First-principles data

Q: What does r2SCAN meta-GGA give for orthorhombic Ta$_2$Nb$_3$C$_5$ (Immm)?
A: The density ρ is 10.38 g/cc, the avg. NN distance r$_{NN}$ is 2.232 Å, the a-axis lattice constant is 3.162 Å, the lattice constant b is 4.481 Å, the unit-cell edge length c is 15.82 Å and the mean C-site bond distance (CN = 6) is 2.238 Å.

Q: What does DFT-LDA give for MoB (I41/amd) (-0.8% biaxial strain in the (001) plane)?
A: The lattice strain perpendicular to the (001) planes is 0.559 %.

Q: What does PET-OMat-S (machine-learned potential) give for monoclinic Al$_2$SiO$_5$ (C2/c)?
A: The total energy with respect to the Pnnm structure is 101.2 meV atom⁻¹.

Task: estimate the vdW-DF-cx result for tetragonal TlLiOS (P4/nmm) (same cell size and shape as LaLiOS) (remark: doubtful).
Answer: N(E) within ~0.2 eV of E$_F$ 0.158 states/eV per atom

Q: What does optB86b-vdW give for tetragonal SnCdS$_2$ (P4/mmm)?
A: The calculated electronic band gap is 0.00 eV.

Q: What does rigid-ion Morse (force field) give for rhombohedral Zn$_2$SnSiO$_6$ (R3)?
A: The elastic constant C$_{44}$ is 41.56 GPa, the ν$_{VRH}$ is 0.313, the polycrystalline P-wave velocity is 6.382 km/s, the speed of sound (shear waves, polycrystal) is 3.327 km/s and the Debye temperature Θ$_D$ from the average sound velocity is 512.3 K.

Task: estimate the r2SCAN meta-GGA result for monoclinic Ba$_2$SrTi$_3$O$_9$ (Cm) (biaxial ε$_∥$ = -0.5%, (001) plane).
Answer: calculated electronic band gap 2.49 eV

Experimentally, TiPd (Pm-3m) has a volume of 16.08 Å³/atom (diffraction).
Q: What does r2SCAN meta-GGA give for B2 TiPd (Pm$\bar{3}$m)?
A: The mean atomic volume is 15.8 Å3/atom.

Experimentally, unstrained SnS1.25Se0.75 (alloy, P-3m1) has an optical gap of 1.71 eV (300 K, piezoreflectance).
Task: estimate the DFT (PBE) result for rhombohedral Sn$_4$S$_5$Se$_3$ (R3m) (biaxial ε$_∥$ = +1.6%, (0001) plane).
Answer: calculated E$_g$ (direct) 0.708 eV

Q: What does DFT (PBEsol) give for orthorhombic Pb$_2$ZrHfO$_6$ (Amm2)?
A: The mean atomic volume is 14.2 Å3/atom.

Q: What does DFT-LDA give for tetragonal Cr$_3$SnP (P$\bar{4}$2$_1$m) (remark: doubtful)?
A: The magnetic moment per atom is 0.17 μB/atom.

Q: What does DFT (PBE) give for rhombohedral Cd$_2$AlIn$_3$O$_8$ (R$\bar{3}$m) (biaxial ε$_∥$ = +1.2%, (0001) plane)?
A: The calculated E$_g$ (direct) is 0.988 eV.

Task: estimate the DFT (PBE) result for a sheet of Zr2Se3S (on the lattice of Pt2Se3S).
Answer: calculated E$_g$ (direct) 0.228 eV

Q: What does MACE-MPA-0 (machine-learned potential) give for tetragonal CoFeNi$_2$ (P4mm) (uniaxial [001] strain of -1%)?
A: The strain energy per atom is 0.547 meV atom⁻¹ and the uniaxial stress (tension positive) is -1.515 GPa.

Task: estimate the PET-OMat-S (machine-learned potential) result for trigonal ScInAlN$_3$ (P3m1) (remark: without LO-TO splitting).
Answer: top zone-centre optical mode 664 cm^-1

Task: estimate the DFT-LDA result for rhombohedral Ru$_4$GeSi$_3$ (R3) (remark: doubtful: it includes the strain energy of another functional's geometry).
Answer: heat of formation -0.56 eV per atom